Computed values

monoclinic Zn2Si2PSb2As (C2) (biaxially strained by +1.5% in the (001) plane) was studied in r2SCAN, where its mean atomic volume equals 24 Å³/atom.

As measured, C14H16Cu2N8S4 (P-1) at ambient pressure has a volume of 11.05 Å³/atom (100 K, diffraction). triclinic C14H16Cu2N8S4 (P-1) (pressure: 1 GPa) was studied in rVV10, where its mean atomic volume equals 10 Å³/atom.